Simulation summary

We ran r²SCAN+U on beta-MnO2 (P42/mnm) (at 300 K) and found that its median mean free path of heat-carrying phonons is 72 nm.
We ran r2SCAN on the 193Ir Mössbauer spectrum of La₂IrCuSn₄ (Amm2, no. 38) and found that its quadrupole splitting (QS) at the Ir site is -0.39 mm/s, its zz component of the Ir electric-field-gradient tensor in its principal axis system is -2.56 ×10²¹ V/m² and its Ir-site field-gradient asymmetry parameter is 0.09.
When FeCoPt2 (Pmm2) is calculated with r²SCAN + SOC, the Fe orbital magnetic moment (spin quantization axis along b) is 0.084 μ_B, the Co orbital magnetic moment (spin quantization axis along b) is 0.086 μ_B, the m_L(Fe) with spins along the c direction is 0.085 μ_B and the m_L(Co) with spins along the c direction is 0.077 μ_B.
When PaSe₄Br₆ (P1̄, no. 2) is calculated with r²SCAN+rVV10, the m_h* (14° from a*) is 14 mₑ, the hole effective mass m_h* at 22° to the [011] axis is 17 mₑ and the hole effective mass at 19° from the b axis is 25 mₑ.
We ran r²SCAN with HSE06 band edges on the O self-interstitial in AgNb₃O₈ (Ibam, no. 72) (remark: further charges may be stable) and found that its (0/-2) charge transition level below the CBM is 1.23 eV.
We ran r2SCAN on the 197Au Mössbauer spectrum of Pd₂Cu₉Au (P4/mmm, no. 123) and found that its quadrupole splitting (QS) at the Au site is -0.15 mm/s.
We ran r²SCAN + SOC on NbV₄Mn₅ (P4/mmm, no. 123) and found that its magnetocrystalline anisotropy constant is 0.40 MJ/m³ and its E_MAE is 0.038 meV per magnetic atom.
We ran r²SCAN + SOC on Ti₄CoGa₃ (P4/mmm, no. 123) and found that its magnetocrystalline anisotropy constant is 0.0078 MJ/m³ and its E_MAE is 0.0058 meV per magnetic atom.
We ran r²SCAN with HSE06 band edges on Mn substituting for Ga in Lu₃Ga₅O₁₂ garnet (Wyckoff position 24d at (0.38, 0, 0.25), chemical potential limit that minimizes the defect formation energy) and found that its formation energy (charge 0, Fermi level at VBM) is 1.10 eV.
We ran r²SCAN + SOC on MnPd₅Al (P4/mmm, no. 123) and found that its m_L(Mn) with spins along the c direction is 0.017 μ_B and its m_L(Mn) with spins along the a direction is 0.016 μ_B.
We ran r²SCAN+rVV10 on In(101) on LaOBr(001) (matlockite structure) and found that its interfacial distance is 3.45 Å.
When WCo₂ (P6₃/mmc, no. 194) is calculated with r2SCAN, the D_sw is 750 meV Å² and the exchange stiffness is 28 pJ/m.
We ran r²SCAN + SOC on Fe₃Al₂Ge (P6₃/mmc, no. 194) and found that its m_L(Fe) with spins along the c direction is 0.054 μ_B and its m_L(Fe) with spins along the a direction is 0.050 μ_B.
We ran r²SCAN+DMFT at 600 K with a fixed double counting, paramagnetic on Rh2S3 (Pbcn) (on the r2SCAN structure) and found that its calculated bandgap is 0.70 eV. Measurements on it find a band gap of 0.8 eV (300 K, thermal activation).
We ran r²SCAN+rVV10 shifted to the HSE06 gap on Tb₆IrBr₁₀ (P1̄, no. 2) (remark: 4f levels left out) and found that its lowest photon energy with direct absorption coefficient α_dir ≥ 10 μm⁻¹ is 1.75 eV.
When RbY(TeO3)2 (Pnma) is calculated with r2SCAN, the polaronic electron mass is 6.5 mₑ.
We ran r2SCAN on Zr(SeO₃)₂ (P2₁/c, no. 14) (temp. 300 K) and found that its frequency at which the normalised accumulated lattice thermal conductivity for 100 nm crystallites reaches 50% is 58 cm⁻¹ and its frequency at which the normalised accumulated lattice thermal conductivity for 100 nm crystallites reaches 90% is 291 cm⁻¹.
When LaY₂Ag (P4/mmm, no. 123) is calculated with r2SCAN, the La-site field-gradient asymmetry parameter is 0.00, the Y-site field-gradient asymmetry parameter is 0.00 and the Ag-site field-gradient asymmetry parameter is 0.00.
We ran r²SCAN + SOC on SrCa₃Si₂ (Pmc2₁, no. 26) (remark: The undoped crystal's own electrons and holes change the coefficient by 10 μV/K or more up to 10¹⁸ per cm³ at 600 K and up to 10¹⁹ at 900 K, and the second set's often at heavier doping and lower temperature too. Those values, of which some even have their sign reversed, hang on the gap, and on giving electrons and holes the same relaxation time. r2SCAN usually makes a gap too narrow. HSE06 gives these bands a gap of 0.81 eV) and found that its undoped Seebeck coefficient at 300 K is -484 μV K⁻¹.
When skutterudite CoAs3 (Im-3) (on the r2SCAN structure) is calculated with G0W0@r²SCAN, plus r²SCAN's shift by spin-orbit coupling, the calculated bandgap is 0.33 eV. Measurements on CoAs3 (Im-3) find a band gap of 0.25 eV (thermal gap, approximate).
When the 197Au Mössbauer spectrum of La₆Au₂ON (P2₁/c, no. 14) is calculated with r²SCAN+rVV10, the quadrupole splitting (QS) at the Au site is 1.24 mm/s, the zz component of the Au electric-field-gradient tensor in its principal axis system is 11.4 ×10²¹ V/m² and the Au-site field-gradient asymmetry parameter is 0.40.
We ran r²SCAN with HSE06 band edges on AuIn₂ on top of In₂AsP(110) (remark: this method failed its lab check) and found that its Schottky barrier height for electrons is 0.12 eV.
We ran HSE06 + SOC on Sr2Cu2ZnO2Se2 (I4/mmm) and found that its undoped Seebeck coefficient at 900 K is -730 μV K⁻¹.
When Na₂MnCr₂Se₆ (C2/m, no. 12) is calculated with r²SCAN + SOC, the orbital moment of Mn with magnetisation in the [0.57 0 1] direction is 0.029 μ_B, the orbital moment of Cr with magnetisation in the [0.57 0 1] direction is 0.002 μ_B and the Cr orbital magnetic moment (spin quantization axis along b) is -0.003 μ_B.